Within r2SCAN, tetragonal Be2 Cu1 In1 S4 (I4̄2m) is found to have a calculated Eg (direct) of 2.060 eV.
Within PBEsol, rhombohedral Mg1 Se1 Te3 Zn3 (R3m) is found to have an elastic stiffness coefficient c13 of 29.25 GPa, an elastic stiffness coefficient c33 of 85.55 GPa, an elastic stiffness coefficient c44 of 17.19 GPa, a Poisson's ratio (Hill) of 0.314, a longitudinal wave speed cL in a polycrystal of 3.877 km/s and an isotropic aggregate VS of 2.021 km/s.
As measured, As2 Mn2 Sr1 (trigonal CaAl2Si2-type, P-3m1) at ambient pressure has an ordered moment of 3.6 μB (for Mn, neutron diffraction). Within PBEsol, tetragonal As2 Mn2 Sr1 (I4/mmm) (at 0.5 GPa) is found to have a maximum atom-resolved spin moment of 3.062 μB.
Hf4CN3 (Cmmm) (on the lattice of Ti4CN3) was studied in HSE06, where its calculated E_gap equals 0.00 eV.
tetragonal Fe1 Ni1 Si2 Ti1 (I4̄m2) was studied in optPBE-vdW, where its lowest zone-center optical phonon frequency (negative if imaginary) equals 153.9 cm-1.
Within LDA, tetragonal zinc silicon nitride (I4̄2d) (+2% biaxial strain in the (110) plane) is found to have a strain energy per atom of 11.30 meV per atom and a mean in-plane stress (negative in compression) of 8.857 GPa.
Cd3Zn2SSe4 (R3m) was studied in vdW-DF3-opt1, where its volume equals 25.3 Å^3/atom.
Within r2SCAN, orthorhombic Ba3 O7 Ti2 (Fmm2) (-0.75% uniaxial strain along [010]) is found to have an ε(0) of 33.3.
monoclinic Cl2 H4 Mg1 O2 (C2/m) was studied in DD-r2SCANH, where its calculated E_gap equals 9.21 eV.
tetragonal Al2 Gd1 Zn2 (I4/mmm) was studied in HSE06, where its bulk elastic modulus equals 82 GPa.
Within PET-OMAD-S (machine-learned potential), monoclinic C2 Si3 (Cm) (-0.8% biaxial strain in the (001) plane) is found to have a lowest zone-center optical phonon frequency (negative if imaginary) of 153.5 cm-1.
As measured, unstrained Y2O3 (Ia-3) has a band gap of 5.6 eV (approximate value). A-type yttrium sesquioxide (+1.6% biaxial strain in the (0001) plane) was studied in HSE06, where its calculated E_gap equals 5.63 eV.
Cd2Al2SiGeN6 (P1) was studied in PBEsol, where its calculated E_gap equals 1.87 eV.
Within r2SCAN, monoclinic Au3 Fr1 S2 (C2/m) is found to have a mean clamped-ion dielectric constant of 4.942 and a static refractive index n(0) averaged over directions of 2.223.
GaAlB2N4 (R3m) (+1% biaxial strain in the (0001) plane) was studied in mBJ, where its calculated E_gap equals 4.16 eV.
Within PBEsol, rhombohedral Mg2 S5 Te2 Zn5 (R3m) is found to have a bulk elastic modulus of 61 GPa.
cubic Ir1 Li1 Sn1 Zr1 (F4̄3m) was studied in PBEsol, where its ε(0) equals 27.8.
tetragonal Au1 Cu1 Hf2 (P4/mmm) was studied in PET-OMAD-S (machine-learned potential), where its bulk elastic modulus equals 128 GPa.
cubic C1 Ga1 La3 (Pm3̄m) (on the lattice of Gd3GaC) was studied in HSE06, where its lowest zone-center optical phonon frequency (negative if imaginary) equals -353.6 cm-1.
Within HSE06, cubic Ca3 Ga1 O1 (Pm3̄m) (+0.8% biaxial strain in the (001) plane) is found to have a calculated E_gap of 0.00 eV.
Within GW (G0W0@r2SCAN), monoclinic Cd4 Mg2 S3 Se3 (Cm) (on the lattice of Mg2Pb4S3Se3) is found to have a calculated Eg (direct) of 1.474 eV.
trigonal Al2 Co2 Si1 (P3̄m1) (-2% uniaxial strain along [0001]) was studied in HISS, where its density of states within about 0.2 eV of the Fermi energy equals 0.395 states/eV per atom, its strain energy per atom equals 4.271 meV per atom and its uniaxial stress σ (positive in tension) equals -5.836 GPa.
VWPd2 (Cmmm) was studied in r2SCAN, where its density of states within about 0.2 eV of the Fermi energy equals 0.842 states/eV per atom, its avg. Fermi velocity vF equals 3.674 10⁵ m/s, its unscreened plasma energy averaged over polarisation directions equals 5.544 eV and its orientationally averaged ρλ figure of merit equals 8.255 10⁻¹⁶ Ω m².
trigonal Cd1 Cl6 Rh1 Tl1 (P312) was studied in PBEsol, where its lowest zone-center optical phonon frequency (negative if imaginary) equals 28.55 cm-1.
Within PBEsol, orthorhombic Pd1 Sb1 Se1 (Pmn2₁) is found to have a density of states within about 0.2 eV of the Fermi energy of 0.497 states/eV per atom, a Voigt–Reuss–Hill shear modulus of 29.04 GPa, a Young's modulus (Voigt–Reuss–Hill average) of 79.41 GPa, an unscreened plasma energy averaged over polarisation directions of 4.296 eV, an orientationally averaged ρλ figure of merit of 15.44 10⁻¹⁶ Ω m² and a Poisson's ratio (Hill) of 0.367.
tetragonal Mn2 Pt1 W1 (P4/mmm) was studied in PBEsol (remark: without LO-TO splitting), where its top zone-centre optical mode equals 267 cm-1.
Within r2SCAN, magnesium aluminium oxide spinel (+2% uniaxial strain along [110], other dimensions held) is found to have a mean nearest-neighbour distance of 1.926 angstrom, a shortest bond length from O to its first coordination sphere of 1.920 angstrom and a maximum first-shell bond length around oxygen of 1.964 angstrom.
Within r2SCAN, CsRbInBr5 (Pmmm) is found to have a maximum zone-centre vibrational frequency of the computational cell of 195.2 cm-1.
Within r2SCAN, orthorhombic Ba1 Mg1 N12 (F222) is found to have a volume of 14.1 Å^3/atom.
Measurements on Be1 Li1 P1 (P4/nmm) find a volume of 13.15 Å³/atom (diffraction). Within MS2, hexagonal Be1 Li1 P1 (P6̄m2) is found to have a volume of 12.5 Å^3/atom.
cubic barium aluminum tantalate (Fm3̄m) was studied in DSH, where its calculated Eg (direct) equals 6.406 eV.
Within PBEsol, hexagonal In1 N2 S1 Sc4 (P6̄m2) is found to have a density of states within about 0.2 eV of the Fermi energy of 0.440 states/eV per atom, a Voigt–Reuss–Hill shear modulus of 85.15 GPa, a Young's modulus (Voigt–Reuss–Hill average) of 208.0 GPa, an elastic stiffness coefficient c11 of 241.4 GPa, an elastic stiffness coefficient c12 of 72.10 GPa and an elastic stiffness coefficient c13 of 63.11 GPa.